Calculations on CaMn2GeN4 (Pm) with r2SCAN yield a formation energy of -0.57 eV/atom. Calculations on Ru7Si8 (#146) with r2SCAN yield a volume per atom of 13.4 Å³/atom. With r2SCAN, we obtain for the (101) surface of Mo4CP2 (Pbam) a γ_surf of 1.74 J/m^2. With r2SCAN, we obtain for NiSi9 (#164) a net spin moment of 0.00 μB per atom. Calculations on AlInSrO4 (#63) with r2SCAN yield a theoretical density of 5.22 g/cc, an E_compound − E_competing phases of 96 meV per atom and a cohesive energy of 5.42 eV/atom. With r2SCAN+U+rVV10, we obtain for TiSbCO5 (C2/m) a formation energy of -2.04 eV/atom. Calculations on Mo2MgSe7 (#14) with r2SCAN+rVV10 yield a theoretical density of 5.60 g/cc, an E_compound − E_competing phases of 60 meV per atom and a cohesive energy of 3.97 eV/atom. With r2SCAN, we obtain for W4YB (#14) a theoretical density of 13.98 g/cc, an E_compound − E_competing phases of 32 meV per atom, a cohesive energy of 7.17 eV/atom and a N(E_F) of 0.39 per eV per atom. Calculations on MnY4N5 (#12) with r2SCAN yield a maximum on-site magnetic moment of 2.65 μ_B, a magnetization of 0.00 T and an E(lowest non-FM order) − E(FM) of -165 meV per magnetic atom. With HSE06, we obtain for AlGaMnTe4 (#2) a calculated energy gap of 0.77 eV. Calculations on 1T-ZrSe2 (P-3m1) with r2SCAN+rVV10 yield a formation energy of -1.57 eV/atom. Calculations on Sn2Rh2FeHf2 (#115) (double counting: fixed, bands: r2scan, kelvin: 600) with r2SCAN+DMFT at 600 K with a fixed double counting, paramagnetic yield a DMFT gap in the paramagnetic phase of 0.0 eV, a largest screened local moment along one axis from paramagnetic DMFT of 0.84 μ_B and a maximum instantaneous local moment along a single axis (DMFT) of 1.77 μ_B. With HSE06, we obtain for GaFe3O6 (#146) a net spin moment of 0.50 μB per atom. Calculations on NiNb6S8 (P-3) with r2SCAN+rVV10 yield a theoretical density of 5.50 g/cc, an E_compound − E_competing phases of 208 meV per atom, a cohesive energy of 5.71 eV/atom and a N(E_F) of 0.33 per eV per atom. With optB88-vdW, we obtain for Sn6PbGeS8 (#146) a theoretical density of 4.91 g/cc and an E_compound − E_competing phases of 43 meV per atom. With r2SCAN+rVV10, we obtain for ZrCaN2 (#166) a volume per atom of 13.2 Å³/atom. With r2SCAN, we obtain for InFeO2F2 (#109) a maximum altermagnetic spin splitting of 0.29 eV, a mean altermagnetic spin-splitting energy ⟨ΔE⟩ of 0.072 eV and a stabilization energy of the best altermagnetic state over the best non-altermagnetic state of 50.4 meV per magnetic atom. With r2SCAN+rVV10, we obtain for Nb2N3 (#115) a net spin moment of 0.00 μB per atom. With HSE06, we obtain for LaBO3 (#160) a calculated energy gap of 5.69 eV. Calculations on the (0001) surface of Mn5TeCl9 (P-3m1) (another cut) with r2SCAN+rVV10 yield a γ_surf of 0.12 J/m^2. Calculations on Sc3C4 (#123) with r2SCAN yield a volume per atom of 12.1 Å³/atom. Calculations on BiAgTeSe (#160) with HSE06 yield a calculated energy gap of 0.66 eV. With r2SCAN, we obtain for U3N5 (#12) a volume per atom of 14.2 Å³/atom. Calculations on Fe2KOF5(001) surface (#123) with r2SCAN+U yield a γ_surf of 0.62 J/m^2. With r2SCAN, we obtain for Ca3CSe (Pnma) a net spin moment of 0.00 μB per atom. With r2SCAN+DMFT at 600 K with J = 0.95 eV and a fixed double counting, we obtain for MoMnRu6 (P-6m2) (j: 0.95, double counting: fixed, bands: r2scan, kelvin: 600) a DMFT magnetic-ion character of the band-edge states (lesser of the two edge values, 0 if there is no gap or a broad band defines it) of 0.00 %. With r2SCAN, we obtain for Ba2AgSbO5 (Cmmm) a volume per atom of 16.2 Å³/atom. With r2SCAN, we obtain for Mg2Cr5C3 (R-3m) a formation energy of 0.12 eV/atom. Calculations on SnTiFeO6 (#2) with r2SCAN+U+rVV10 (remark: the magnetic order is undecided) yield a maximum on-site magnetic moment of 3.95 μ_B, a magnetization of 0.06 T and an E(lowest non-FM order) − E(FM) of -104 meV per magnetic atom. With r2SCAN, we obtain for Zr3MgO4N2 (#1) a volume per atom of 12.4 Å³/atom. With r2SCAN+U, we obtain for KCrF3 (I4/mcm) a maximum on-site magnetic moment of 3.10 μ_B, a magnetization of 0.00 T and an E(lowest non-FM order) − E(FM) of -3 meV per magnetic atom. Measurements on KCrF3 (C2/m) find an ordered moment of 3.34 μB (for Cr, at 10 K, by neutron diffraction, on a polycrystal). With r2SCAN, we obtain for the (001) surface of BaPd5Bi3 (Cmcm) a workfunction of 2.85 eV.